Calculated properties

| Crystal | Symmetry | Case | Method | Remark | Result | lab value |
|---|---|---|---|---|---|---|
| SnNiCu₂O₄ | P2/m | gap: own, wavelength: 248, period: 100, width: 30, height: 150 | Meep, on r2SCAN | - | 248 nm extinction ratio as a wire-grid polarizer 15.4 dB; transmittance of the wire-grid polariser at a wavelength of 248 nm 44 % | - |
| wurtz-stannite HgAg₂GeS₄(230) slab | Pmn2₁ | - | r2SCAN | perhaps lowered by a distortion | E_surf 0.25 J m⁻² | - |
| BaCs₄I₅ | R-3m | - | r2SCAN | - | formation energy per atom -1.69 eV per atom | - |
| Cr3Si-type RhNb₃ | - | - | r2SCAN, at 300 K with vibrations | - | phonon-corrected volume V at 300 K from the r2SCAN meta-GGA 17.15 A^3/atom | volume = 16.73 Å³/atom (diffraction) |
| In₃Te₂ | R-3m | - | r2SCAN | - | ωp,mid/ωp,max (principal values) 1; solar absorption efficiency of a flat surface 44 %; T_vis (daylight, 10 nm thick film) 13 %; −ε′/ε″ (633 nm) 0.00; R(633 nm) 60 %; reflectance contrast between polarisations at 633 nm 3 points | - |
| InZnAsS | R3m | - | Boltzmann equation in r2SCAN+rVV10 | - | wave-like tunneling fraction of the lattice thermal conductivity at 300 K from the Boltzmann transport equation with r2SCAN 1.15 %; ratio of κL in the most conductive direction to that in the least conductive at 300 K (Boltzmann transport, r²SCAN) 1.03; lattice thermal conductivity along the least conductive direction at 300 K (BTE, r2SCAN) 8.49 W/(m K); average frequency-normalised phonon linewidth at 300 K (Boltzmann transport, r2SCAN) 3.27 %; BTE-calculated mean phonon thermal conductivity κph at 300 K using the r²SCAN functional 8.57 W/(m K) | - |
| Al₄CdP₄Se | Cm | - | r2SCANh | without LO-TO splitting | highest optical phonon frequency at Γ 465 1/cm | - |
| CoTm₆Te₂ | P-62m | - | r2SCAN | - | formation energy per atom -0.71 eV per atom | - |
| (CS2)(S12) | R-3m | - | HSE06+D3 | - | calculated Eg 3.41 eV | - |
| Hf2GeSi3 | C2221 | - | r2SCAN | - | magnetic moment 0.00 μB/atom | - |
| Pd4AuB | C2/c | - | r2SCAN | - | compression modulus 171 GPa | - |
| PdAs | P-3m1 | - | r2SCAN | - | compression modulus 113 GPa | - |